Calculated properties

| Formula | Symmetry | System | experimental value | Theory | Remark | Result |
|---|---|---|---|---|---|---|
| K5AgSe3 | P-62m | - | - | PBEsol | doubtful | mean high-frequency relative permittivity 4.337; n<sub>avg</sub> (long-wavelength limit, mean over directions) 2.083 |
| inverse perovskite InLa<sub>3</sub>N | - | -3% biaxial strain parallel to (001) | - | MACE-MPA-0 (machine-learned potential) | - | E(ε) − E(0) 18.87 meV/atom; mean in-plane normal stress in the tension-positive convention -4.000 GPa |
| cubic CsNaGeCl<sub>6</sub> | F-43m | - | - | PBEsol | - | Poisson's ratio ν<sub>H</sub> in the Hill approximation 0.296; longitudinal sound velocity v<sub>l</sub> (polycrystalline) 3.113 km s⁻¹; isotropic aggregate V<sub>S</sub> 1.675 km s⁻¹; θ<sub>D</sub> from the mean sound velocity 180.1 K |
| orthorhombic SnMgO<sub>3</sub> | Pnma | - | - | PBE | - | electron effective mass m* 0.28 m₀ |
| GaAl3N4 | P3m1 | +3% biaxial strain in the (0001) plane, other dimensions held | Al0.75Ga0.25N (alloy, wurtzite, P63mc): band gap = 5.25 eV (film, 300 K, deep-UV photoluminescence) | PBE0@PBE | - | computed smallest valence-to-conduction band gap at the same k-point 4.839 eV |
| VTi<sub>2</sub>S<sub>4</sub>Se<sub>2</sub> | - | atomically thin sheet, at the lattice parameters of Hf<sub>2</sub>VS<sub>4</sub>Se<sub>2</sub> | - | PBE | - | average nearest-neighbor distance 2.435 Å; vertical distance between the top and bottom atoms 2.868 Å; mean Ti-site bond distance (CN = 6) 2.519 Å |
| rhombohedral ZnMgSiGeO<sub>6</sub> | R3 | biaxially strained by +3% in the (0001) plane, cell otherwise fixed | - | PBEsol | doubtful | harmonic average of the effective mass of holes over crystal directions 3.266 m₀ |
| CrMnP2S6 | C2 | +0.5% biaxial strain in the (001) plane | - | LDA | - | net spin moment 0.70 μB/atom |
| tetragonal SnZnO<sub>2</sub> | P4/nmm | - | - | PBE+D3 | - | computed energy band gap 0.00 eV |
| monoclinic Sn<sub>2</sub>SSe<sub>3</sub> | P2/m | - | - | optB88-vdW | doubtful | computed smallest valence-to-conduction band gap at the same k-point 0.746 eV |
| orthorhombic ZrPbO<sub>3</sub> | Amm2 | +1% biaxial strain parallel to (001) | ZrPbO3 (Amm2): a = 4.134, b = 5.89, c = 5.897 Å (diffraction, on the paper's own axes); unstrained ZrPbO3 (Pbam): density = 8.3 g/cm³ | PBEsol | - | cell length a 4.156 Å; b-axis length 5.920 Å; c-axis lattice parameter 5.940 Å; mass per unit volume 7.873 g/cm³; average nearest-neighbor distance 2.100 Å; shortest center-to-vertex distance in the Zr coordination polyhedron 2.019 Å |
| hexagonal In<sub>2</sub>SeS | P6<sub>3</sub>mc | - | - | PBE+D3(BJ) | - | C<sub>13</sub> 12.98 GPa; C<sub>33</sub> 37.14 GPa; C<sub>44</sub> 8.78 GPa; Poisson's ratio ν<sub>H</sub> in the Hill approximation 0.277 |
| zinc-blende GaP | F-43m | +0.8% biaxial strain in the (001) plane | - | GFN1-xTB (tight binding) | - | lowest q = 0 optical phonon frequency ν<sub>opt</sub> (minus sign if imaginary) 295.2 cm⁻¹ |
| trigonal Cu<sub>5</sub>CaO<sub>6</sub> | P3m1 | - | - | PBE | - | atomic volume 12.6 Å3/atom |
| orthorhombic LiNa<sub>2</sub>S<sub>3</sub> | Amm2 | biaxially strained by +2% in the (001) plane, cell otherwise fixed | - | r2SCAN | - | electron effective mass m* 0.37 m₀ |
| monoclinic Al<sub>5</sub>InPAs<sub>5</sub> | Cm | - | - | r2SCAN+D4 | - | E<sub>f</sub> -0.57 eV per atom |
| ScCd2VO6 | P4/mmm | - | - | PET-OMat-S (machine-learned potential) | without LO-TO splitting | highest-frequency Γ mode without LO–TO splitting 777 cm⁻¹ |
| HfSnO4 | Cmmm | -1% uniaxial strain along [001] | - | PET-OMat-S (machine-learned potential) | - | E(ε) − E(0) 1.324 meV/atom; uniaxial stress (tension positive) -3.357 GPa |
| tetragonal Mg<sub>2</sub>Zn<sub>2</sub>Na | I4/mmm | - | - | PET-OMat-S (machine-learned potential) | doubtful: it relaxed to a cell whose proportions differ from the given one's by over 8% | atomic volume 22.8 Å3/atom |
| SiGe | Pmma | -0.5% biaxial strain in the (001) plane | - | PBE | - | computed smallest valence-to-conduction band gap at the same k-point 0.615 eV |
| monoclinic BaNCTeCl | P2<sub>1</sub>/m | - | - | PBE | without LO-TO splitting | highest-frequency Γ mode without LO–TO splitting 2060 cm⁻¹ |
| orthorhombic AgMo | Cmmm | -0.8% biaxial strain parallel to (001) | - | PBEsol | - | cell length a 3.691 Å; b-axis length 3.714 Å; c-axis lattice parameter 4.540 Å; mass per unit volume 10.88 g/cm³; average nearest-neighbor distance 2.618 Å; shortest center-to-vertex distance in the Ag coordination polyhedron 2.618 Å |
| 1T-ZrSe2 | P-3m1 | - | band gap = 1.1 eV (1T) | LDA | - | computed energy band gap 0.22 eV |
| rhombohedral ZrSc<sub>2</sub>SrO<sub>6</sub> | R32 | - | - | revPBE | doubtful: it includes the strain energy of another functional's geometry | E<sub>f</sub> -3.06 eV per atom |